Computed values

[rSCAN] ordered Mg0.75Cd0.25S (P-43m): atomic volume = 23.2 Å3/atom
[DFT (r2SCAN)] YInSc2N4 (Cmmm): atomic volume = 12.6 Å3/atom
[DFT-PBEsol] ordered Rb0.5Cs2.5P (P3m1): atomic volume = 42.8 Å3/atom
[PET-MAD-S 1.6 (machine-learned potential)] ZnNiNa2O4 (P2/m), uniaxial [100] strain of -1.2%: atomic volume = 9.9 Å3/atom
[hybrid DFT (HSE06)] ScLaSe2 (R3m): atomic volume = 24.1 Å3/atom
[PET-OMAD-S (machine-learned potential)] Cu2Ti3 (I4/mmm): atomic volume = 14.4 Å3/atom
[DFT (r2SCAN)] PdRb2F2Cl2 (Pmm2): atomic volume = 25.8 Å3/atom
[SevenNet-l3i5 (machine-learned potential)] ZrHf2CN2 (P3m1), uniaxial [11-20] strain of +3%: atomic volume = 12.4 Å3/atom
[r²SCAN50+SOC] Ag2BaBr8 (I422), uniaxial [110] strain of +1% (remark: doubtful: it relaxed to a cell whose proportions differ from the given one's by over 8%): atomic volume = 34.1 Å3/atom
[DFT-PBEsol] PtHfO4 (I41md): atomic volume = 11.7 Å3/atom
[hybrid DFT (HSE06)] CuKC2 (P42/mmc): atomic volume = 23.7 Å3/atom; vs observed: volume = 22.92 Å³/atom (diffraction)
[r²SCAN+SOC] Ta2ZrVGe2 (I4mm): atomic volume = 17.5 Å3/atom